Calculated properties

We ran r2SCAN meta-GGA on BaCu2S2 (I41/amd) and found that its unit-cell edge length a is 6.396 Å, its cell parameter along the c axis is 12.22 Å, its mass per unit volume is 4.365 g/cm³ and its average nearest-neighbor distance is 2.344 Å.

When AgAuAl2O4 (P-6m2) (+3% uniaxial strain along [0001]) is calculated with r2SCAN meta-GGA, the unit-cell edge length a is 2.875 Å, the cell parameter along the c axis is 12.61 Å, the mass per unit volume is 7.780 g/cm³, the average nearest-neighbor distance is 1.987 Å, the shortest center-to-vertex distance in the Ag coordination polyhedron is 2.173 Å and the longest Ag bond length in the first coordination shell is 2.173 Å.

We ran HSE06 hybrid DFT on BaHBrCl (Pm) and found that its unit-cell edge length a is 5.336 Å, its b is 5.390 Å, its cell parameter along the c axis is 7.600 Å, its mass per unit volume is 3.855 g/cm³, its average nearest-neighbor distance is 2.515 Å and its β (conventional cell) is 90.88 degrees.

We ran r2SCAN+D3(BJ) on CN2OS2 (P212121) (at 4 GPa) (remark: doubtful) and found that its unit-cell edge length a is 3.736 Å.

We ran r2SCAN meta-GGA on Ba4P2O (Cmce) (-1% biaxial strain in the (001) plane) and found that its unit-cell edge length a is 7.099 Å, its b is 16.46 Å, its cell parameter along the c axis is 7.569 Å, its mass per unit volume is 4.711 g/cm³, its average nearest-neighbor distance is 2.869 Å and its shortest center-to-vertex distance in the O coordination polyhedron is 2.613 Å.

We ran r2SCAN meta-GGA on YPtAuAg (I-4m2) (-0.5% uniaxial strain along [001]) and found that its unit-cell edge length a is 4.235 Å, its cell parameter along the c axis is 8.374 Å, its mass per unit volume is 13.02 g/cm³, its average nearest-neighbor distance is 2.978 Å, its shortest center-to-vertex distance in the Ag coordination polyhedron is 2.978 Å and its longest Ag bond length in the first coordination shell is 2.994 Å.

As measured, Au5Sn (ζ', hcp, R32) at ambient pressure has a density of 17.08 g/cm³. As measured, Au5Sn (R32) at ambient pressure has a = 5.092, c = 14.333 Å (diffraction). We ran r2SCAN meta-GGA on zeta′-Au5Sn (at 10 GPa) and found that its unit-cell edge length a is 5.020 Å, its cell parameter along the c axis is 14.23 Å, its mass per unit volume is 17.70 g/cm³, its average nearest-neighbor distance is 2.878 Å, its shortest center-to-vertex distance in the Au coordination polyhedron is 2.870 Å and its longest Au bond length in the first coordination shell is 2.921 Å.

When Zr2V3Ir (R-3m) is calculated with r2SCAN meta-GGA, the unit-cell edge length a is 5.183 Å, the cell parameter along the c axis is 12.77 Å, the mass per unit volume is 8.844 g/cm³ and the average nearest-neighbor distance is 2.742 Å.

When VWIrNi (Pmmm) is calculated with r2SCAN meta-GGA, the unit-cell edge length a is 3.675 Å, the b is 3.768 Å, the cell parameter along the c axis is 3.841 Å, the mass per unit volume is 15.16 g/cm³ and the average nearest-neighbor distance is 2.632 Å.

When Hf2WPd (P4/mmm) (+4.5% uniaxial strain along [110]) is calculated with r2SCAN meta-GGA, the unit-cell edge length a is 3.369 Å, the cell parameter along the c axis is 6.516 Å, the mass per unit volume is 14.56 g/cm³, the average nearest-neighbor distance is 2.815 Å, the shortest center-to-vertex distance in the Hf coordination polyhedron is 2.802 Å and the longest Hf bond length in the first coordination shell is 3.369 Å.

When CaAu2GeS2Se2 (C2) is calculated with r2SCAN meta-GGA, the unit-cell edge length a is 10.95 Å, the b is 7.104 Å, the cell parameter along the c axis is 6.437 Å, the mass per unit volume is 5.894 g/cm³, the average nearest-neighbor distance is 2.385 Å and the β (conventional cell) is 124.9 degrees.

We ran r2SCAN meta-GGA on Ge3Si (R-3m) and found that its unit-cell edge length a is 3.967 Å, its cell parameter along the c axis is 38.86 Å, its mass per unit volume is 4.626 g/cm³ and its average nearest-neighbor distance is 2.412 Å.

We ran HSE06 hybrid DFT on Pb4CdS5 (I4) and found that its unit-cell edge length a is 9.263 Å, its cell parameter along the c axis is 5.960 Å, its mass per unit volume is 7.153 g/cm³ and its average nearest-neighbor distance is 2.768 Å.

Measurements on BAs (cubic, F-43m) at ambient pressure find a = 4.777 Å (298 K). Measurements on BAs (zincblende, F-43m) at ambient pressure find a density of 5.22 g/cm³ (300 K). We ran r2SCAN meta-GGA on cubic BAs (F-43m) (at 12 GPa) and found that its unit-cell edge length a is 4.668 Å, its mass per unit volume is 5.598 g/cm³, its average nearest-neighbor distance is 2.021 Å, its shortest center-to-vertex distance in the B coordination polyhedron is 2.021 Å, its longest B bond length in the first coordination shell is 2.021 Å and its volume change is -7.080 %.

When MgCdS2 (P-4m2) (-3.6% biaxial strain in the (001) plane) is calculated with r2SCAN meta-GGA, the unit-cell edge length a is 3.939 Å, the cell parameter along the c axis is 6.029 Å, the mass per unit volume is 3.565 g/cm³, the average nearest-neighbor distance is 2.456 Å, the shortest center-to-vertex distance in the Mg coordination polyhedron is 2.432 Å and the longest Mg bond length in the first coordination shell is 2.432 Å.

Experiment gives unstrained CdS (P63mc) a = 5.83 Å. Experiment gives unstrained CdS (hexagonal, P63mc) a density of 4.82 g/cm³ (298 K). We ran r2SCAN meta-GGA on wurtzite CdS (P63mc) (+1% biaxial strain in the (11-20) plane) and found that its unit-cell edge length a is 4.187 Å, its cell parameter along the c axis is 6.841 Å, its mass per unit volume is 4.669 g/cm³, its average nearest-neighbor distance is 2.553 Å, its shortest center-to-vertex distance in the Cd coordination polyhedron is 2.553 Å and its longest Cd bond length in the first coordination shell is 2.562 Å.

We ran HSE06 hybrid DFT on RbY2TlS4 (P-6m2) and found that its unit-cell edge length a is 4.037 Å, its cell parameter along the c axis is 15.18 Å, its mass per unit volume is 4.619 g/cm³ and its average nearest-neighbor distance is 2.891 Å.

When LiHfIrSn (F-43m) is calculated with r2SCAN meta-GGA, the unit-cell edge length a is 6.425 Å, the mass per unit volume is 12.43 g/cm³ and the average nearest-neighbor distance is 2.782 Å.

When BaTaNbO6 (Cm) (+1.5% uniaxial strain along [001]) is calculated with r2SCAN meta-GGA, the unit-cell edge length a is 9.919 Å, the b is 3.899 Å, the cell parameter along the c axis is 7.979 Å, the mass per unit volume is 5.907 g/cm³, the average nearest-neighbor distance is 1.962 Å and the shortest center-to-vertex distance in the Ba coordination polyhedron is 2.649 Å.

When SnGeSeTe (P21/m) (+2% uniaxial strain along [010]) is calculated with r2SCAN+rVV10, the unit-cell edge length a is 4.745 Å, the b is 4.177 Å, the cell parameter along the c axis is 11.41 Å, the mass per unit volume is 5.842 g/cm³, the average nearest-neighbor distance is 2.699 Å and the shortest center-to-vertex distance in the Te coordination polyhedron is 2.780 Å.

Measurements on MgWO4 (P2/c) find a = 4.689, b = 5.675, c = 4.928 Å (wolframite, powder x-ray diffraction, on the paper's own axes) and a density of 6841 kg/m³. When wolframite-type MgWO4 is calculated with r2SCAN meta-GGA, the unit-cell edge length a is 4.685 Å, the b is 5.686 Å, the cell parameter along the c axis is 4.923 Å, the mass per unit volume is 6.892 g/cm³, the average nearest-neighbor distance is 1.871 Å and the β (conventional cell) is 90.51 degrees.

When InScCu2 (Immm) is calculated with r2SCAN meta-GGA, the unit-cell edge length a is 4.498 Å, the b is 4.499 Å, the cell parameter along the c axis is 6.362 Å, the mass per unit volume is 7.400 g/cm³, the average nearest-neighbor distance is 2.754 Å and the mean separation ⟨d⟩ between indium and its 8 closest neighbors is 2.755 Å.

When Hg2Zn3Se4Te (R3m) (at 4 GPa) is calculated with r2SCAN meta-GGA, the unit-cell edge length a is 4.112 Å, the cell parameter along the c axis is 51.03 Å, the mass per unit volume is 6.937 g/cm³, the average nearest-neighbor distance is 2.486 Å, the shortest center-to-vertex distance in the Hg coordination polyhedron is 2.581 Å and the longest Hg bond length in the first coordination shell is 2.604 Å.

When ScGe2 (Cmcm) (+2% biaxial strain in the (001) plane) is calculated with r2SCAN meta-GGA, the unit-cell edge length a is 3.951 Å, the b is 15.33 Å, the cell parameter along the c axis is 3.744 Å, the mass per unit volume is 5.572 g/cm³, the average nearest-neighbor distance is 2.689 Å and the shortest center-to-vertex distance in the Sc coordination polyhedron is 2.820 Å.

When CdZnTe2 (Pmm2) (-2% biaxial strain in the (001) plane) is calculated with HSE06 hybrid DFT, the unit-cell edge length a is 4.389 Å, the b is 4.389 Å, the cell parameter along the c axis is 19.63 Å, the mass per unit volume is 5.704 g/cm³, the average nearest-neighbor distance is 2.713 Å and the shortest center-to-vertex distance in the Te coordination polyhedron is 2.664 Å.

Experiment gives GaN (hexagonal, P63mc) a density of 6.1 g/cm³ (293 K). We ran r2SCAN meta-GGA on rock-salt GaN and found that its unit-cell edge length a is 4.217 Å, its mass per unit volume is 7.416 g/cm³, its average nearest-neighbor distance is 2.108 Å and its mean separation ⟨d⟩ between nitrogen and its 6 closest neighbors is 2.108 Å.

When Ga5AlP4Sb2 (Pmm2) is calculated with HSE06 hybrid DFT, the unit-cell edge length a is 4.018 Å, the b is 12.07 Å, the cell parameter along the c axis is 5.689 Å, the mass per unit volume is 4.471 g/cm³, the average nearest-neighbor distance is 2.423 Å and the shortest center-to-vertex distance in the Ga coordination polyhedron is 2.366 Å.

As measured, BN (zinc blende, F-43m) has a = 3.615 Å (high-pressure form). As measured, unstrained BN (cubic (β), F-43m) has a density of 3480 kg/m³. We ran r2SCAN meta-GGA on BN (F-43m) (-0.5% biaxial strain in the (111) plane) and found that its unit-cell edge length a is 3.602 Å, its mass per unit volume is 3.527 g/cm³, its average nearest-neighbor distance is 1.558 Å, its shortest center-to-vertex distance in the N coordination polyhedron is 1.558 Å, its longest N bond length in the first coordination shell is 1.566 Å and its strain perpendicular to the (111) plane is 0.078 %.

We ran r2SCAN meta-GGA on double perovskite NaLa2TaO6 (+3% uniaxial strain along [100]) and found that its unit-cell edge length a is 5.863 Å, its b is 5.911 Å, its cell parameter along the c axis is 9.925 Å, its mass per unit volume is 6.840 g/cm³, its average nearest-neighbor distance is 2.106 Å and its shortest center-to-vertex distance in the La coordination polyhedron is 2.387 Å.

When In2Al3N5 (R3m) (at 5 GPa) is calculated with r2SCAN meta-GGA, the unit-cell edge length a is 3.224 Å, the cell parameter along the c axis is 40.20 Å, the mass per unit volume is 5.238 g/cm³, the average nearest-neighbor distance is 1.913 Å, the shortest center-to-vertex distance in the Al coordination polyhedron is 1.839 Å and the longest Al bond length in the first coordination shell is 1.953 Å.

When Al8P4As3Sb (P3m1) (-1.5% uniaxial strain along [11-20]) is calculated with r2SCAN meta-GGA, the unit-cell edge length a is 3.975 Å, the cell parameter along the c axis is 26.26 Å, the mass per unit volume is 3.203 g/cm³, the average nearest-neighbor distance is 2.408 Å, the shortest center-to-vertex distance in the Sb coordination polyhedron is 2.548 Å and the longest Sb bond length in the first coordination shell is 2.651 Å.

When ReRh2 (Cmcm) (-2% biaxial strain in the (010) plane) is calculated with r2SCAN meta-GGA, the unit-cell edge length a is 2.649 Å, the b is 14.40 Å, the cell parameter along the c axis is 4.254 Å, the mass per unit volume is 16.05 g/cm³, the average nearest-neighbor distance is 2.628 Å and the shortest center-to-vertex distance in the Re coordination polyhedron is 2.639 Å.